Calculated properties

Calculations on TiO2 (titanium dioxide) (P6_222, #180) with GLLB-SC (remark: doubtful) yield a hole eff. mass (directional harmonic avg.) of 2.426 m_e. Experiment gives TiO2 (anatase, I41/amd) a hole mass of 0.8 m_e (298 K).
With SCAN, we obtain for L10 CuAu (P4/mmm, #123) a V/N of 14.1 Å3/atom. As measured, it has a volume of 14.39 Å³/atom (diffraction).
With GGA-PBE, we obtain for Mo2IrCu (Pmm2) (at 8 GPa) a V/N of 14.0 Å3/atom.
Calculations on Zr2CN (P-3m1, #164) with MACE-MPA-0 (machine-learned potential) yield an E_f of -1.34 eV per atom.
With bond-order (force field), we obtain for zinc-blende gallium arsenide (F-43m, #216) (remark: without LO-TO splitting) a highest Γ-point phonon frequency of 305 cm^-1. In the lab, it shows a highest zone-centre phonon of 268.2 cm⁻¹ (far-infrared ellipsometry).
Calculations on Hg3SeTe2 (P3m1, #156) (-3.6% uniaxial strain along [0001]) with PET-OMAD-S (machine-learned potential) yield a strain-induced change in total energy of 6.165 meV/atom and a uniaxial tensile stress (negative in compression) of -1.692 GPa.
With GW (G0W0@PBE), we obtain for tellurium-I (-1% biaxial strain in the (0001) plane) a calculated minimum vertical band gap of 0.398 eV. Experiment gives unstrained Te (P3121) a band gap of 0.33 eV (298 K).
With PW91+SOC, we obtain for Rh2Sr (Fd-3m, #227) a DOS within ~0.2 eV of E_F of 1.105 states/eV per atom.
Calculations on AlGaIn2N4 (Ama2, #40) with LDA (remark: doubtful: it includes the strain energy of another functional's geometry) yield an E_f of -0.82 eV per atom.
Calculations on Pb2ZrTiO6 (PZT 50/50) (I4/m, #87) with mBJ (remark: doubtful) yield an average electron effective mass of 0.98 m_e.
Calculations on Co4Nb3Ti (P4/mmm, #123) (+2% biaxial strain in the (001) plane, other dimensions held) with MACE-MPA-0 (machine-learned potential) (remark: doubtful: it relaxed to a cell whose proportions differ from the given one's by over 8%) yield a strain-induced change in total energy of 15.60 meV/atom and an average of the two in-plane principal stresses (tension taken as positive) of 8.502 GPa.
Calculations on ordered Hf0.75Zr0.25O2 (P1, #1) with MACE-MPA-0 (machine-learned potential) (remark: without LO-TO splitting) yield a highest Γ-point phonon frequency of 694 cm^-1.
With LAK, we obtain for WMoP2I2 (P-6m2, #187) a DOS within ~0.2 eV of E_F of 0.701 states/eV per atom.
Calculations on ordered Sn0.25Ge1.75C (P3m1, #156) with GFN1-xTB (tight binding) yield a V/N of 16.5 Å3/atom.
With PET-MAD-S 1.6 (machine-learned potential), we obtain for Hg2CuZr (F-43m, #216) (+1% biaxial strain in the (001) plane) a V/N of 18.7 Å3/atom. Measurements on unstrained Hg2CuZr (F-43m) find a volume of 21.07 Å³/atom (diffraction).
With PET-MAD-S 1.6 (machine-learned potential), we obtain for TaZrSi2 (R-3m, #166) an elastic constant C44 of 110.7 GPa, a ν_H of 0.326, a polycrystalline longitudinal sound velocity of 5.284 km s⁻¹, a polycrystalline transverse sound velocity of 2.686 km s⁻¹ and a Debye temperature from elastic constants of 342.3 K.